compound, symmetry, experimental value, functional, remark, result
Fe2 O9 Pt1 Sr3, No. 164, -, r2SCAN+U, -, net moment 0.65 μB per atom
Ni1 Si2 Ta2, No. 12, -, r2SCAN, -, colour CIELAB (L*) 76; colour CIELAB (a*) 0.00; colour CIELAB (b*) 1; colour CIELAB (C*) 1
Cu5 Ga1 Zn2, No. 139, -, r2SCAN, "metallic, and in good metals electrons carry most of the heat", bulk over shear modulus 3.31; longitudinal sound speed 4.76 km/s; transverse sound speed 2.21 km/s; mean sound speed 2.49 km/s; Debye temperature 321 K; minimum lattice thermal conductivity 0.96 W/(m K)
Fe5 Y1, No. 216, -, r2SCAN, -, states at the Fermi level per eV per atom of its element (Y 4d) 0.51; states at the Fermi level per eV per atom of its element (Fe 3d) 0.97
O3 Pd1 Sr1, No. 186, -, r2SCAN shifted to the HSE06 gap, -, refractive index at 589 nm (across c) 2.30; refractive index at 589 nm (along c) 2.63
Al2 Pd3 Y1, No. 194, -, r2SCAN, -, volume 17.2 Å³ per atom
Ga1 Sn1 Y2, No. 11, -, r2SCAN, -, resistivity times mean free path along worst axis 54.5 ×10⁻¹⁶ Ω m²
TiTa4Ir5, P4/mmm, -, r2SCAN, -, states at Fermi level with spin-orbit coupling 0.70 per eV per atom; cohesive energy with spin-orbit coupling 7.37 eV/atom
Fe1 O6 Re1 Sr2, No. 12, -, r2SCAN+U, -, states at the Fermi level 0.22 per eV per atom
Hg4 S6 Si1, No. 9, -, r2SCAN, -, bulk modulus 40 GPa
C5H6N4O4, No. 14, "volume = 10.26 Å³/atom (200 K, diffraction)", r2SCAN+rVV10, -, volume 9.5 Å³ per atom
Al4 Au5, No. 71, -, r2SCAN, -, width of hyperbolic range 0.00 eV; mean interband ε2 from 800 to 2500 nm 51
As1 Mg4 Rb1 Sb2, No. 123, -, r2SCAN+rVV10, -, calculated band gap 1.15 eV
Na4 O8 Rh3 Sc1, No. 166, -, r2SCAN, -, "electrons per atom (filled shells, Sc 3d) 1.2; band centre from the valence band top (filled shells, Sc 3d) -4.34 eV; electrons per atom (filled shells, Rh 4d) 7.4; band centre from the valence band top (filled shells, Rh 4d) -2.43 eV; electrons per atom (filled shells, O 2p) 5.0; band centre from the valence band top (filled shells, O 2p) -4.14 eV"
Co1 P2 Ru1 Sc1, No. 119, -, r2SCAN, -, states at the Fermi level per eV per atom of its element (Sc 3d) 0.53; states at the Fermi level per eV per atom of its element (Co 3d) 0.55; states at the Fermi level per eV per atom of its element (Ru 4d) 0.47; states at the Fermi level per eV per atom of its element (P 3p) 0.14
Bi14 O36 Se5, No. 5, -, r2SCAN, -, distance to the next valence band 0.00 eV
LaGaGe2, P4/mmm, -, r2SCAN, -, interband ε2 (0.5 eV) 91; interband ε2 (0.75 eV) 84; interband ε2 (1 eV) 62; interband ε2 (1.25 eV) 45; interband ε2 (1.5 eV) 38; interband ε2 (2 eV) 18
SrNi(CN)4·5H2O, C2/m, -, r2SCAN+rVV10, -, mean electron mass 1.00 electron masses
C22H32CdN12O10, No. 2, -, r2SCAN+rVV10, -, "electrons per atom (filled shells, Cd 4d) 10; band centre from the valence band top (filled shells, Cd 4d) -6.06 eV; electrons per atom (filled shells, C 2p) 2.6; band centre from the valence band top (filled shells, C 2p) -5.34 eV; electrons per atom (filled shells, O 2p) 4.9; band centre from the valence band top (filled shells, O 2p) -3.72 eV"
Ba(OH)Cl·4H2O, No. 2, -, r2SCAN+rVV10, -, "electrons per atom (filled shells, Ba 5p) 6.0; band centre from the valence band top (filled shells, Ba 5p) -9.64 eV; electrons per atom (filled shells, O 2p) 5.1; band centre from the valence band top (filled shells, O 2p) -2.97 eV; electrons per atom (filled shells, H 1s) 0.4; band centre from the valence band top (filled shells, H 1s) -6.02 eV"
Gd2 O5 Se2 Zr2, No. 139, -, HSE06, -, calculated band gap 2.72 eV
CoAu2F8, C2/m, -, r2SCAN+U+rVV10, -, elastic constant (C46) -0.5 GPa
Bi1 Pd9 Pt2, No. 123, -, r2SCAN, -, resistivity times mean free path along worst axis 21.8 ×10⁻¹⁶ Ω m²; spin polarisation of current -6 %
Ba2 In1 Te4, No. 2, -, r2SCAN+rVV10, -, "electrons per atom (filled shells, Ba 5p) 6.0; band centre from the valence band top (filled shells, Ba 5p) -13.08 eV; electrons per atom (filled shells, In 5s) 1.1; band centre from the valence band top (filled shells, In 5s) -5.95 eV; electrons per atom (filled shells, In 5p) 1.8; electrons per atom (filled shells, Te 5s) 1.8"